{"compound": "orthorhombic TiRuSi", "space_group": "Pnma, #62", "system": "uniaxial strain ε = +2% along [010]", "method": "r²SCAN+D3(BJ)", "cell volume per atom [Å³/atom]": 14, "expt.": "unstrained TiRuSi (Ima2): volume 14.16 Å³/atom (diffraction)"}
{"compound": "NiAs-type chromium monotelluride", "space_group": "P6₃/mmc, #194", "method": "DFT (LDA)", "DOS near E_F (about ±0.2 eV) [states/eV per atom]": 0.763, "average Fermi velocity [10⁵ m/s]": 3.450, "spin polarization P close to the Fermi level [%]": -1.47, "maximum site-projected spin moment [μ_B]": 2.547, "magnetocrystalline anisotropy per atom (positive favours an easy axis over an easy plane) [meV atom⁻¹]": -0.213, "uniaxial magnetocrystalline anisotropy constant K_u (positive for easy axis) [MJ/m³]": -1.782, "expt.": "ordered moment 2.45 μB (NiAs type, for Cr), magnetic anisotropy constant -0.15 MJ/m³ (hexagonal, 283 K, K1)"}
{"compound": "AsS", "space_group": "C2/c", "method": "r²SCAN+D3(BJ)", "unit-cell parameter a [Å]": 9.941, "b lattice parameter [Å]": 9.240, "c-axis lattice parameter [Å]": 8.910, "mass density [g/cc]": 3.562, "⟨d_NN⟩ [Å]": 2.233, "β (conventional cell) [degrees]": 102.8, "expt.": "a = 9.958, b = 9.311, c = 8.867 Å (single crystal, single-crystal X-ray diffraction, on the paper's own axes); AsS (realgar, P21/c): density 3.48 g/cm³"}
{"compound": "cubic InSnSb", "space_group": "F4̄3m, #216", "method": "DFT-r2SCAN", "cell volume per atom [Å³/atom]": 31}
{"compound": "monoclinic BaSb₃", "space_group": "P2₁/c, #14", "system": "-1.2% biaxial strain parallel to (001)", "method": "DFT-HSE06", "longest Ba bond length in the first coordination shell [Å]": 3.879, "relative change in the (001) interplanar spacing [%]": 1.040}
{"compound": "TiNb3S4Se4", "space_group": "P3m1", "system": "at 6 GPa", "method": "DFT (LDA)", "DOS near E_F (about ±0.4 eV) [states/eV per atom]": 0.619, "maximum site-projected spin moment [μ_B]": 0.000}
{"compound": "Sn3GeTe4", "space_group": "P2/c", "method": "DFT-HSE06", "calculated band gap E_g [eV]": 0.2}
{"compound": "tetragonal Zr₅TaSi₄", "space_group": "P4/m, #83", "system": "+2.4% biaxial strain parallel to (001)", "method": "DFT-PBEsol", "calculated band gap E_g [eV]": 0.0}
{"compound": "Co3PtNi2", "space_group": "I41/amd", "method": "PET-OMat-S (machine-learned potential)", "elastic stiffness constant C44 [GPa]": 135.3, "polycrystalline Poisson's ratio ν (Hill average)": 0.265, "polycrystalline P-wave velocity [km s⁻¹]": 5.038, "shear sound speed (polycrystalline) [km s⁻¹]": 2.848, "θ_D^el [K]": 415.3}
{"compound": "monoclinic Sc₂CoCGe", "space_group": "C2/m, #12", "method": "SG4", "DOS near E_F (about ±0.2 eV) [states/eV per atom]": 0.581}
{"compound": "Pb3CdSe4", "space_group": "P4/mmm", "system": "+1% biaxial strain in the (100) plane", "method": "MACE-MPA-0 (machine-learned potential)", "energy difference ΔE with respect to the unstrained lattice [meV atom⁻¹]": 1.390, "⟨σ_∥⟩ (tension positive) [GPa]": 0.772}
{"compound": "rhombohedral Al₅PSb₄", "space_group": "R3m, #160", "system": "(0001) in-plane biaxial strain of +1.5%, no out-of-plane cell relaxation", "method": "r²SCAN+rVV10", "directional harmonic mean hole mass ⟨1/m_h*⟩⁻¹ [m_e]": 0.219}
{"compound": "trigonal NiTi", "space_group": "P3̄, #147", "system": "(0001) in-plane biaxial strain of +2%, no out-of-plane cell relaxation", "method": "MEAM (force field)", "remark": "doubtful", "energy difference ΔE with respect to the unstrained lattice [meV atom⁻¹]": 10.18, "⟨σ_∥⟩ (tension positive) [GPa]": 5.788}
{"compound": "hexagonal Ba₂PtCuSb₂", "space_group": "P6̄m2, #187", "system": "+3% biaxial strain parallel to (0001)", "method": "DFT-r2SCAN", "DOS near E_F (about ±0.2 eV) [states/eV per atom]": 0.520, "energy difference ΔE with respect to the unstrained lattice [meV atom⁻¹]": 23.28, "⟨σ_∥⟩ (tension positive) [GPa]": 3.966}
{"compound": "cubic Li₂BeSn", "space_group": "F4̄3m, #216", "method": "sX-LDA", "calculated band gap E_g [eV]": 0.0}
{"compound": "rhombohedral NbMoSe₄", "space_group": "R3m, #160", "system": "P = 2 GPa", "method": "DFT (LDA)", "DOS near E_F (about ±0.4 eV) [states/eV per atom]": 0.390}
{"compound": "VSi2C3", "space_group": "Cmc21", "method": "DFT-PBEsol", "magnetic moment [Bohr magnetons per atom]": 0.1}
{"compound": "trigonal Pt₃Co₄Ge₄", "space_group": "P3m1, #156", "method": "PET-OMat-S (machine-learned potential)", "elastic stiffness constant C44 [GPa]": 29.20, "polycrystalline Poisson's ratio ν (Hill average)": 0.389, "polycrystalline P-wave velocity [km s⁻¹]": 4.117, "shear sound speed (polycrystalline) [km s⁻¹]": 1.756, "θ_D^el [K]": 243.8}
{"compound": "Ca2Co3Au", "space_group": "R-3m", "method": "DFT (LDA)", "E_form [eV/atom]": -0.1}
{"compound": "orthorhombic WCrNi", "space_group": "Imma, #74", "system": "(010) in-plane biaxial strain of +2%, no out-of-plane cell relaxation", "method": "PET-MAD-S 1.6 (machine-learned potential)", "energy difference ΔE with respect to the unstrained lattice [meV atom⁻¹]": 16.93, "⟨σ_∥⟩ (tension positive) [GPa]": 10.59}
{"compound": "rhombohedral Pt₃Cu₄", "space_group": "R3m, #160", "system": "-1.5% biaxial strain parallel to (101̄0)", "method": "DFT-r2SCAN", "cell volume per atom [Å³/atom]": 13}
{"compound": "orthorhombic Co₂O₃ (cobaltic oxide)", "space_group": "Cmcm, #63", "method": "DFT-r2SCAN", "remark": "not the ground state", "spin polarization P close to the Fermi level [%]": -22.63, "maximum site-projected spin moment [μ_B]": 2.825}
{"compound": "hcp Ar", "space_group": "P63/mmc", "system": "at 2 GPa", "method": "rVV10", "cell volume per atom [Å³/atom]": 28}
{"compound": "ZrTi2MoZn2", "space_group": "Cmmm", "system": "-1.5% uniaxial strain along [001]", "method": "r²SCAN+SOC", "cell volume per atom [Å³/atom]": 17}